Calculated properties

PBEsol gives the lead tin titanium oxide Pb$_2$SnTiO$_6$ [Fm$\bar{3}$m] a volume of 12.8 Å³/atom.
r2SCAN gives Ti$_3$Mo$_4$ intermetallic [I4/mmm] (+0.8% biaxial strain in the (001) plane) a lattice constant a of 3.167 Å, a lattice constant c of 22.50 Å, a density of 7.764 g/cm³, a mean distance to the nearest neighbour of 2.712 Å, a shortest distance from Ti to its first shell of neighbours of 2.730 Å and a longest distance from Ti to its first shell of neighbours of 3.421 Å.
PET-OMat-S (machine-learned potential) gives the lithium manganese oxide LiMnO$_4$ [Cmcm] a volume of 13.0 Å³/atom. As measured, it has a volume of 12.27 Å³/atom (diffraction).
PBEsol gives CoPd$_2$Ni$_9$ intermetallic [I4/mmm] (I4/mmm order with 56% unlike pairs) a magnetic moment of 0.67 μB/atom.
PBEsol predicts that the indium gallium nitride In$_6$GaN$_7$ [R3] has a volume of 14.8 Å³/atom.
r2SCANh gives the potassium magnesium bismuth iodide KMgBiI$_6$ [P312] (+0.5% biaxial strain in the (0001) plane) a calculated smallest direct gap of 3.734 eV.
rMS-RPBEl gives the tungsten titanium telluride WTiTe$_4$ [Cmm2] a calculated band gap of 0.00 eV.
r2SCAN predicts that ordered Ga$_{0.2}$Al$_{0.8}$As$_{0.2}$Sb$_{0.8}$ [R3m] has a lattice constant a of 4.308 Å, a lattice constant c of 52.67 Å, a density of 4.352 g/cm³ and a mean distance to the nearest neighbour of 2.608 Å.